DFT results

Compound & Space group & System & Method & Result & measured \\
\hline
BiF₅Ni & C2/c & ferromagnetic alignment & BEEF-vdW & magnetization M 0.29 μ_B/atom & - \\
CoVO4 & P2/c & - & r²SCAN & mean bond length between the Co site and its 6 nearest neighbours 1.886 Å & - \\
Hf₃In₆Rh₄Sc₃ & Amm2 & - & DFT-LDA & calculated VBM–CBM gap 0.00 eV & - \\
Cd₃HgSe₂Te₂ & R3m & - & Stillinger-Weber (force field) & cell volume per atom 30.7 Å³/atom & - \\
CuFeIr₆ & P4/mmm & -3.6% axial strain in the [110] direction & r²SCAN+SOC & density of states within about 0.2 eV of the Fermi energy 0.995 states/eV per atom; largest atomic spin magnetic moment 3.125 μ_B; maximum magnitude of the site-projected orbital moment 0.099 μ_B & - \\
MoRh & P4/mmm & biaxially strained by -1.6% in the (001) plane & MN12-SX & density of states within about 0.2 eV of the Fermi energy 0.369 states/eV per atom; average Fermi velocity 10.02 10⁵ m/s & - \\
Ag₂Al₃Co & P4/mmm & - & WC & magnetization M 0.08 μ_B/atom & - \\
NiAs-type NbS & - & - & PET-OMat-S (machine-learned potential) & cell volume per atom 15.7 Å³/atom & volume = 15.42 Å³/atom (diffraction) \\